DFT results

At the PET-OMat-S (machine-learned potential) level, the (1 1 0) surface plane of AuPtTi2 in P4/mmm (film 6.0 angstroms in thickness) shows a surface energy per unit area of 1.68 J/m2.
According to PBEsol, the (0 1 0) surface plane of ordered Zr0.5Ti0.5N in Pmmn (film 8.9 angstroms in thickness) has a density of states N(E) averaged over approximately EF ± 0.2 eV of 0.429 states/eV per atom.
At the LDA level, In substituting for Cd in CdZn5STe5 in P3m1 (1 in 4) (remark: doubtful: the moment doesn't fit the electron count, so bands are partly filled on this k-mesh) shows a total spin magnetic moment of the cell of 0.553 μB and a maximum atom-resolved spin moment of 0.153 μB.
According to PBE, a neutral vacancy on the O sublattice (site 3 of 4) in InO7ScSi2 in C2 (33-site supercell, all Δμ = 0 relative to the elemental phases) (remark: doubtful: it includes the strain energy of another functional's geometry) has a ΔEf of 4.82 eV.
According to MACE-MPA-0 (machine-learned potential), CoIrSi2 in P21 (remark: without LO-TO splitting) has an ω_max(Γ) of 409 cm⁻¹.
At the B3LYP level, BiSb3Te6 in Cm shows a calculated largest gap near EF of 0.723 eV and a calculated energy gap between occupied and unoccupied states of 0.723 eV. When BiSb3Te6 (alloy, R-3m) is measured, the band gap is 0.17 eV (FTIR absorption edge).
According to vdW-DF-cx, body-centered cubic Ag has a density of states N(E) averaged over approximately EF ± 0.4 eV of 0.271 states/eV per atom.
At the PBE level, ZnSiN2 in P3m1 (remark: without LO-TO splitting) shows an ω_max(Γ) of 984 cm⁻¹.
At the LDA level, Ni2CuAu5 in P2/m shows a ΔHf of 0.09 eV atom⁻¹.
At the PBEsol level, the (0 0 1) surface plane of scheelite GeHfO4 (film 10.6 angstroms in thickness) shows an EA of 4.03 eV.
According to PBE, the (1 1 0) surface plane of CsCl-type CsH (film 13.6 angstroms in thickness) has an ionization energy of 2.84 eV.
According to PBE, the (11-20) surface plane of gray As (film 13.3 angstroms in thickness) has a mean nearest-neighbor separation of 2.456 Å, a geometric slab thickness excluding atomic radii of 11.18 Å and a shortest interatomic contact of 2.394 Å.
According to PBE, the (10-10) surface plane of w-AlN (film 10.8 angstroms in thickness) has an EA of 3.01 eV. When AlN (wurtzite, P63mc) is measured, the electron affinity is 1.9 eV (298 K).
At the r²SCAN level, a 2D form of ordered W0.5Mo0.5S0.5Te1.5 in C2/m (1L) (remark: doubtful) shows an EA of 3.58 eV.
At the optB88-vdW level, a 2D form of HfS3 in P21/m (1L) shows an ionization energy of 5.99 eV.
According to PBEsol, the (1 1 0) surface plane of MoNTi in I41md (film 7.4 angstroms in thickness) has a density of states N(E) averaged over approximately EF ± 0.2 eV of 0.839 states/eV per atom.